DFT results

Compound, Space group, System, Functional, Remark, Result, lab value
SnPbMg2Se2Te2, No. 156, 1:1 superlattice, SG4, -, hole effective mass (harmonic mean over directions) 0.565 mₑ, -
ZrCd6, Fm-3m, -, r2SCAN-L, doubtful: it includes the strain energy of another functional's geometry, formation enthalpy 0.00 eV per atom, -
BaPtGaGe2, No. 107, -, PBEsol, -, DOS near E_F (about ±0.4 eV) 0.336 states/eV per atom, -
ZnPbBi2, P4/mmm, -, PBEsol, -, formation enthalpy 0.13 eV per atom, -
CsRbAgCuTe2, No. 187, 2:2 superlattice, TASK, -, electron band mass 0.16 mₑ, -
TaMo3, No. 71, -, r2SCAN, -, mass density 12.02 g/cm^3; avg. NN distance r_NN 2.740 angstrom; lattice parameter a 3.186 angstrom; cell parameter along the b axis 4.508 angstrom; lattice constant c 9.022 angstrom; mean nearest-neighbour (NN) distance of molybdenum for a coordination number of 8 2.756 angstrom, -
boron monoselenide (BSe), -, "2D form, bilayer, 0° twist, Se atop B", HISS, -, computed band gap E_g 3.72 eV, -
zincblende mercury sulfide, -, -, PBEsol, -, incompressibility 60 GPa, HgS (phase not stated): bulk modulus = 68.6 GPa
PdPtTe2, No. 164, 1:1 superlattice, PBEsol, -, DOS near E_F (about ±0.4 eV) 0.520 states/eV per atom, -
Ir3Si2, No. 164, -, r2SCAN, -, V/N 14.2 Å3/atom, -
CuNi, No. 164, 2:2 superlattice, PBEsol+DMFT, -, largest lasting magnetic moment of any d shell in the paramagnetic regime 0.283 μ_B; largest unscreened (instantaneous) d-shell local moment 1.018 μ_B; quasiparticle mass enhancement 1/Z 2.113, -
monoclinic dicopper tin trisulfide, -, -, PBEsol, -, optical reflectivity at a wavelength of 589 nm 26.93 %; index of refraction n for 589 nm light 2.684; k at 589 nm 1.059; index of refraction n for 193 nm light 2.289; k at 193 nm 1.802, -
rocksalt cadmium oxide, -, -, r2SCAN+D3(BJ), -, optical transition energy (median) 5.801 eV, -
Be8CoIrAl2, P-4m2, 1 + 1 superlattice, RPA@r2SCAN, -, formation enthalpy -0.46 eV per atom, -
FeNiCo6Al4, Pmmm, 2 + 2 superlattice, r2SCAN, -, magnetization M 0.67 μB/atom, -
Gd4BiSbO4, No. 123, 1:1 superlattice, r2SCAN, -, V/N 20.6 Å3/atom, -
Ti2Ru3BiSb, R3m, 2 + 2 superlattice, MVS, -, hole effective mass (harmonic mean over directions) 0.585 mₑ, -
TaNbN2, No. 57, 2:2 superlattice, PET-OMat-S (machine-learned potential), -, formation enthalpy -1.09 eV per atom, -
ZrTiGe2, No. 51, -, PBEsol, -, formation enthalpy -0.60 eV per atom, -
Sc4Ru2LiCu, P4/mmm, 1 + 1 superlattice, PBEsol, -, V/N 16.5 Å3/atom, -
YPt2Pb, P63/mmc, -, PBEsol, -, DOS near E_F (about ±0.4 eV) 0.479 states/eV per atom, -
MoNi3Cu2Pd2, No. 25, 1:1 superlattice, PBEsol, -, DOS near E_F (about ±0.4 eV) 1.053 states/eV per atom, -
Hf6CN, P312, -, r2SCAN, -, lattice parameter a 5.593 angstrom; lattice constant c 5.216 angstrom; mass density 12.89 g/cm^3; avg. NN distance r_NN 2.241 angstrom; mean nearest-neighbour (NN) distance of hafnium for a coordination number of 2 2.246 angstrom, -
CsNaZn2As2, No. 99, -, LDA, doubtful: it includes the strain energy of another functional's geometry, formation enthalpy -0.39 eV per atom, -
AlB2-type CaSi2, P6/mmm, -, optPBE-vdW, -, V/N 20.8 Å3/atom, CaSi2 (P-3m1): volume = 22.25 Å³/atom (diffraction)
RhLiZnGa, Pm, 1 + 1 superlattice, PET-OMAD-S (machine-learned potential), -, shear modulus (VRH average) 46.81 GPa; VRH Young's modulus 122.4 GPa; maximum phonon frequency at Γ (simulation cell) 468.5 1/cm; Poisson's ratio ν_H in the Hill approximation 0.308; longitudinal acoustic velocity (polycrystalline average) 4.722 km/s; transverse wave speed c_T in a polycrystalline solid 2.488 km/s, -
Ti2Co3Ir3, No. 166, 1:1 superlattice, r2SCAN, "doubtful: a missing or small moment may come from starting with too little spin, or none", DOS near E_F (about ±0.4 eV) 0.987 states/eV per atom, -
BaSrEuBi2, No. 10, 1:1 superlattice, r2SCAN+SOC, -, DOS near E_F (about ±0.4 eV) 1.029 states/eV per atom; largest local magnetic moment (spin contribution) 6.571 μ_B; largest magnitude of the atomic orbital moment μ_L 0.171 μ_B, -
HfZrTiN, Cm, 1 + 1 superlattice, SevenNet-0 (machine-learned potential), -, incompressibility 121 GPa, -
Bi2Se2ICl, No. 156, 1:1 superlattice, LDA, -, hole effective mass (harmonic mean over directions) 0.771 mₑ; shear modulus (VRH average) 16.15 GPa; VRH Young's modulus 41.73 GPa; maximum phonon frequency at Γ (simulation cell) 204.8 1/cm; Poisson's ratio ν_H in the Hill approximation 0.292, -
CeZrS4, No. 129, 2:2 superlattice, r2SCAN, -, V/N 21.9 Å3/atom, -
Pb2SeS, No. 166, 1:1 superlattice, WC, -, shear modulus (VRH average) 32.47 GPa; VRH Young's modulus 82.67 GPa; Poisson's ratio ν_H in the Hill approximation 0.273; longitudinal acoustic velocity (polycrystalline average) 3.619 km/s; transverse wave speed c_T in a polycrystalline solid 2.022 km/s; elastic-constant Debye temperature T_D 222.1 K, -